Computed values

Task: estimate the r²SCAN+U result for CoZrI₅F in P1, #1.
Answer: maximum atomic magnetic moment μ_max 2.59 μB, net magnetization 0.00 T and energy by which FM order is favored over the best competing order -1 meV per magnetic atom

Experiment gives Ba2CdReO6 (I4/m) a saturation moment per atom of 0.021 μB (polycrystal, 2 K, magnetometry at 7 T).
Task: estimate the r2SCAN result for double perovskite Ba₂CdReO₆.
Answer: maximum atomic magnetic moment μ_max 0.45 μB, net magnetization 0.08 T and energy by which FM order is favored over the best competing order 11 meV per magnetic atom

Task: estimate the r²SCAN+rVV10 result for EuAlBS4 in I222.
Answer: maximum atomic magnetic moment μ_max 6.87 μB, net magnetization 0.57 T and energy by which FM order is favored over the best competing order 1 meV per magnetic atom

Q: What does r²SCAN+U give for Sr₂MnInO₅ in Ima2, #46 (remark: the magnetic order is undecided)?
A: The maximum atomic magnetic moment μ_max is 3.23 μB, the net magnetization is 0.35 T and the energy by which FM order is favored over the best competing order is 0.0 meV per magnetic atom.

Q: What does r2SCAN give for La₄Y₇Mg₇Cu₂ in P4mm, #99?
A: The maximum atomic magnetic moment μ_max is 0.28 μB, the net magnetization is 0.01 T and the magnitude of the spin polarization at the Fermi level is 5 %.

Task: estimate the r²SCAN+U result for K₅V₁₀O₄F₁₇ in P1, #1.
Answer: maximum atomic magnetic moment μ_max 2.25 μB and net magnetization 0.00 T

Q: What does PBE give for Cs₄SrMnTe₄ in I222, #23?
A: The maximum atomic magnetic moment μ_max is 4.26 μB, the net magnetization is 0.00 T and the energy by which FM order is favored over the best competing order is -2 meV per magnetic atom.

Task: estimate the r²SCAN+rVV10 result for RbMn₂AlO₆ in P1, #1 (remark: the magnetic order is undecided).
Answer: maximum atomic magnetic moment μ_max 2.55 μB, net magnetization 0.50 T and energy by which FM order is favored over the best competing order 0.0 meV per magnetic atom

Task: estimate the r2SCAN result for LiFeVO4 in Imma.
Answer: maximum atomic magnetic moment μ_max 3.47 μB, net magnetization 0.67 T, magnitude of the spin polarization at the Fermi level 100 % and energy by which FM order is favored over the best competing order 8 meV per magnetic atom

Task: estimate the r²SCAN+U result for FeIn₃O₆ in P-6m2, #187.
Answer: maximum atomic magnetic moment μ_max 3.89 μB, net magnetization 0.00 T and energy by which FM order is favored over the best competing order -155 meV per magnetic atom

Q: What does r2SCAN give for KCuFe2O4 in C2/m?
A: The maximum atomic magnetic moment μ_max is 3.45 μB, the net magnetization is 0.00 T and the energy by which FM order is favored over the best competing order is -453.2 meV per magnetic atom.

Task: estimate the r²SCAN+rVV10 result for FeGa2S4 in I-4.
Answer: maximum atomic magnetic moment μ_max 3.29 μB, net magnetization 0.00 T and energy by which FM order is favored over the best competing order -3 meV per magnetic atom

Q: What does r²SCAN+rVV10 give for Li₂MnF₅ in C2/c, #15?
A: The maximum atomic magnetic moment μ_max is 3.24 μB, the net magnetization is 0.00 T and the energy by which FM order is favored over the best competing order is -13 meV per magnetic atom.

Task: estimate the r2SCAN result for ZrFeH₄ in Cmc2₁, #36.
Answer: maximum atomic magnetic moment μ_max 1.37 μB, net magnetization 0.51 T, magnitude of the spin polarization at the Fermi level 8 % and energy by which FM order is favored over the best competing order 35 meV per magnetic atom

As measured, CaMn2Sb2 (P-3m1) has an ordered moment of 2.8 μB (trigonal CaAl2Si2-type, for Mn, neutron diffraction).
Task: estimate the r²SCAN+rVV10 result for CaMn₂Sb₂ in P-3m1, #164.
Answer: maximum atomic magnetic moment μ_max 4.22 μB and net magnetization 0.00 T

Task: estimate the r²SCAN+rVV10 result for USnTe4 in Imm2 (remark: the magnetic order is undecided).
Answer: maximum atomic magnetic moment μ_max 2.13 μB, net magnetization 0.12 T and energy by which FM order is favored over the best competing order 0.0 meV per magnetic atom